{"formula": "FePt2Ni", "sg": "P4/mmm", "xc": "SevenNet-l3i5 (machine-learned potential)", "V/N [Å^3/atom]": 13.8}
{"formula": "InGa3Te4", "sg": "P3m1", "case": "+0.5% strain applied along the [1-100] axis", "xc": "HSE06@PBE", "computed Eg^dir [eV]": 0.748}
{"formula": "Sc2InGaO6", "sg": "P-6m2", "xc": "DFT (PBEsol)", "lowest q = 0 optical phonon frequency ν_opt (minus sign if imaginary) [cm⁻¹]": -135.0}
{"formula": "SbAlNP", "sg": "P3m1", "xc": "r2SCAN meta-GGA", "remark": "without LO-TO splitting", "top zone-centre optical mode [cm⁻¹]": 595}
{"formula": "In2GaP3", "sg": "P3m1", "xc": "DFT (PBE)", "V/N [Å^3/atom]": 24.6}
{"formula": "hexagonal molybdenum(IV) telluride", "case": "under 1 GPa pressure", "observed": "MoTe2 (P63/mmc): smallest direct gap 1.06 eV (roughly, as the A exciton's energy, at an unstated temperature, by spectroscopic ellipsometry, on exfoliated multilayer flakes)", "xc": "GW (G0W0@PBE)", "computed Eg^dir [eV]": 1.311}
{"formula": "Bi3SbS3Te3", "case": "sheet, biaxial strain ε∥ = +1%", "xc": "PBE+D3", "remark": "doubtful", "ionization potential (IP) [eV]": 5.57}
{"formula": "3R-tantalum(IV) sulfide", "xc": "PBE+D3(BJ)", "D(EF) [states/eV per atom]": 0.773, "mean magnitude of the group velocity on the Fermi surface [10⁵ m/s]": 2.778}
{"formula": "GeZrO4", "sg": "P2_1/c", "xc": "MACE-MPA-0 (machine-learned potential)", "formation enthalpy [eV/atom]": -2.56}
{"formula": "WMo", "sg": "Cmme", "case": "under biaxial strain of -0.8% in the (001) plane", "xc": "SevenNet-0 (machine-learned potential)", "V/N [Å^3/atom]": 16.1}
{"formula": "D023 hafnium trialuminide", "sg": "I4/mmm", "case": "+3% (110) biaxial strain, out-of-plane dimension fixed", "xc": "DFT (PBEsol)", "DOS near EF (about ±0.2 eV) [states/eV per atom]": 0.285, "strain-induced change in total energy [meV atom⁻¹]": 24.94, "mean biaxial stress (tension positive) [GPa]": 7.391}
{"formula": "B2 platinum manganese", "sg": "Pm-3m", "xc": "PW91", "total magnetic moment per atom [μ_B/atom]": 0.00}
{"formula": "MoSeTe", "sg": "P6_3mc", "xc": "optB88-vdW", "computed energy gap [eV]": 0.76}
{"formula": "sinoite (disilicon dinitride oxide)", "case": "under biaxial strain of -3% in the (001) plane", "xc": "DFT (PBE)", "strain-induced change in total energy [meV atom⁻¹]": 17.49, "mean biaxial stress (tension positive) [GPa]": -7.796}
{"formula": "Ga3PAs2", "sg": "P3m1", "xc": "DFT-LDA", "V/N [Å^3/atom]": 21.3}
{"formula": "Fe5Co2MnNi2", "sg": "P4/mmm", "case": "uniaxial ε_[100] = -3%, ε⊥ = 0", "xc": "MEAM (force field)", "strain-induced change in total energy [meV atom⁻¹]": 7.273, "applied uniaxial stress (σ > 0 for tension) [GPa]": -6.892}
{"formula": "Y3AlO6", "sg": "Cm", "xc": "DFT (PBE)", "CBM effective mass [m_e]": 0.45}
{"formula": "wurtzite aluminium antimonide", "observed": "AlSb (F-43m): highest zone-centre phonon 319 cm⁻¹ (infrared reststrahlen reflectivity)", "xc": "DFT-LDA", "remark": "without LO-TO splitting", "top zone-centre optical mode [cm⁻¹]": 324}
{"formula": "CuPt-ordered Ga2PAs", "sg": "R3m", "xc": "DFT (PBE)", "bulk modulus K [GPa]": 68}
{"formula": "Be5CoO6", "sg": "Cm", "xc": "MACE-MPA-0 (machine-learned potential)", "remark": "not the ground state; without LO-TO splitting", "top zone-centre optical mode [cm⁻¹]": 860}
{"formula": "Ge2Ta2O7", "sg": "Fd-3m", "xc": "DFT (PBE)", "computed energy gap [eV]": 2.34}
{"formula": "Ba3Ru2O7", "sg": "I4/mmm", "case": "-1% strain applied along the [001] axis", "xc": "DFT (PBEsol)", "remark": "doubtful", "DOS near EF (about ±0.4 eV) [states/eV per atom]": 0.534, "maximum site-projected spin moment [μ_B]": 1.009}
{"formula": "aluminium nitride (AlN)", "observed": "bulk modulus 207.9 GPa (hexagonal)", "xc": "PET-OMat-S (machine-learned potential)", "bulk modulus K [GPa]": 189}
{"formula": "SmLaRh2Ni2", "sg": "Imm2", "xc": "DFT (PBEsol)", "V/N [Å^3/atom]": 16.6}
{"formula": "monoclinic caesium hydrogen sulfate", "case": "-2.4% strain applied along the [100] axis", "observed": "unstrained CsHSO4 (P21/c): volume 16.31 Å³/atom (diffraction)", "xc": "SevenNet-0 (machine-learned potential)", "V/N [Å^3/atom]": 17.3}
{"formula": "As2S3", "sg": "C2/m", "observed": "As2S3 (phase not stated): density 3490 kg/m³, or 3.49 g/cm³", "xc": "PBE+D3(BJ)", "D_calc [g cm⁻³]": 3.988, "mean nearest-neighbor separation [angstrom]": 2.382, "unit-cell parameter a [angstrom]": 12.86, "length of lattice vector b [angstrom]": 3.576, "c [angstrom]": 8.960, "β (conventional cell) [degrees]": 95.91}
{"formula": "Na2TaNbO6", "sg": "R-3", "case": "-3% strain applied along the [0001] axis", "xc": "r2SCAN+rVV10", "CBM effective mass [m_e]": 0.52}
{"formula": "TaNbO5", "sg": "P21/m", "xc": "r2SCAN meta-GGA", "V/N [Å^3/atom]": 13.9}
{"formula": "WC-type niobium mononitride", "xc": "DFT-LDA", "lowest q = 0 optical phonon frequency ν_opt (minus sign if imaginary) [cm⁻¹]": 540.8}
{"formula": "Sc2SeTe2", "case": "sheet", "xc": "HSE06 hybrid DFT", "computed energy gap [eV]": 1.47}
{"formula": "zincblende boron monophosphide", "observed": "volume 11.68 Å³/atom (diffraction)", "xc": "PBE+D3(BJ)", "V/N [Å^3/atom]": 11.4}
{"formula": "titanium(IV) selenide (TiSe2)", "sg": "P-3m1", "case": "keeping the HfSe2 lattice", "xc": "LDA (VWN)+SOC", "mean magnitude of the group velocity on the Fermi surface [10⁵ m/s]": 2.656}